First-principles data

(110) cubic B6Ni21Ti2 surface (Fm-3m) by DFT (r2SCAN) => surface energy 2.7 J/m^2
tetragonal AlCuOSe (P4/nmm), neutral vacant Cu site (VCu) by DFT (r2SCAN) => change in net magnetic moment per vacancy 0.00 Bohr magnetons
AgIn3As2Se2 (P-4m2), (001) surface by r2SCAN+rVV10 => E_vac − E_CBM (semilocal DFT) 5.09 eV, VBM depth below vacuum (semi-local functional) 5.23 eV
Tl2Ba2Ca3Cu4O12 (I4/mmm) by DFT (r2SCAN) => net magnetic moment μ 0.0 μB per atom
monoclinic Cd2O5Te (C2/c) by DFT (r2SCAN) => calculated density 6.97 g/cm³, E_hull (compound itself excluded from the hull) 13 meV per atom, cohesive energy (E_coh) 3.58 eV per atom
orthorhombic C3ReY3 (Cmcm) by DFT (r2SCAN) => elongation of the equilibrium morphology 1.28, equilibrium crystal shape (ECS) flatness 1.045, dominant facet family's share of the equilibrium crystal shape (ECS) area 30 %, Wulff-shape surface energy Σγ_hkl A_hkl/ΣA_hkl 1.46 J/m^2, formation energy of a 5 nm nanoparticle -0.325 eV per atom, sphericity of the equilibrium crystal shape 0.88
tetragonal ordered ZnSn0.5Ge0.5As2 (I-4) by hybrid DFT (HSE06) => calculated band gap 0.9 eV
monoclinic HS2V (P2_1/m) by DFT (r2SCAN) => formation energy per atom -0.8 eV per atom
rhombohedral FeMgNaO12S3 (R3c) by r2SCAN+U => formation energy per atom -1.9 eV per atom
tetragonal AlBaGaSe4 (P4/nbm) by r2SCAN+rVV10 => hydrogenic donor ionization energy ED 75.3 meV, hydrogenic donor radius 11.5 Å, static relative permittivity εr screening a point charge 8.5
orthorhombic CsSe3YZn (Cmcm) by r2SCAN+rVV10 => formation energy per atom -1.7 eV per atom
orthorhombic N48TcW23 (C222) by r2SCANh => formation energy per atom -0.2 eV per atom
PbIn2S4 (Pnma) by hybrid DFT (HSE06) => calculated smallest direct gap 2.46 eV
tetragonal Ag2CuPTe4 (I-4), interstitial H atom (H(i)) by the study of a defect (r2SCAN+rVV10, against HSE06's band edges) => defect formation energy at mid-gap under the most favorable growth conditions 1.60 eV
NaInCl4 (Pbcn), (130) surface by r2SCAN+rVV10 => surface energy 0.3 J/m^2
tetragonal LaRuSi3 (I4mm) by DFT (r2SCAN) => elongation of the equilibrium morphology 1.17, equilibrium crystal shape (ECS) flatness 1, dominant facet family's share of the equilibrium crystal shape (ECS) area 41 %, Wulff-shape surface energy Σγ_hkl A_hkl/ΣA_hkl 1.41 J/m^2, formation energy of a 5 nm nanoparticle -0.529 eV per atom, sphericity of the equilibrium crystal shape 0.95
triclinic Hf7N8 (P-1) by r2SCAN+rVV10 => net magnetic moment μ 0.0 μB per atom
half-Heusler FeTeTi, Co incorporated on the Fe sublattice (CoFe) by derived from HSE06, and from a hydrogen-like model (on r2SCAN's band mass), and from the study of a defect (r2SCAN, against HSE06's band edges) => defect formation energy of the ionised donor at the conduction band edge 1.06 eV
orthorhombic BrOV (Pmmn) by r2SCAN+rVV10 => cell volume per atom 18 Å³/atom [expt.: volume 17.92 Å³/atom (diffraction)]
scheelite-type CrO4Y by hybrid DFT (HSE06) => calculated smallest direct gap 1.91 eV
rhombohedral CN2Ni (R-3m) by r2SCAN+rVV10 => formation energy per atom 0.0 eV per atom
(001) orthorhombic BaRh5Sb3 surface (Cmcm) by RPBE => H adsorption energy (RPBE) -0.72 eV, O adsorption energy (RPBE) 0.12 eV, RPBE adsorption energy of H relative to that of O -0.83 eV
orthorhombic Ag5CaIn7 (Imm2) by DFT (r2SCAN) => cell volume per atom 22 Å³/atom
Mn3CrSe6 (R-3) by r2SCAN+rVV10 => cell volume per atom 21 Å³/atom
triclinic Mo7RuSe16 (P1) by hybrid DFT (HSE06) => calculated band gap 0.7 eV
monoclinic Ba3MoO6 (P2_1/c) by DFT (r2SCAN) => formation energy per atom -2.8 eV per atom
BeAl2SiP4 (I-42m) by DFT (r2SCAN) => net magnetic moment μ 0.0 μB per atom
Hf2MoC3 (P-3m1), interstitial F by DFT (r2SCAN) (remark: with the framework broken) => F binding energy (one added atom) 1.38 eV
trigonal Al2C2Hf3Ta (P3m1) by RPA on RPBE's orbitals, for r2SCAN+rVV10's lowest face => RPA surface energy 2.12 J/m^2
CuAl5S8 (F-43m), P on S's site by r2SCAN, against HSE06's band edges => min(ET − EV, EC − ET) for the deepest defect level 0.41 eV, dopant acceptor level above the VBM 0.41 eV
rhombohedral Hf12N7Ti (R-3) by DFT (r2SCAN) => modulus of rigidity 71 GPa, elastic modulus 188 GPa
CdIn4Sb4S (Cm) by hybrid DFT (HSE06) => calculated smallest direct gap 0.47 eV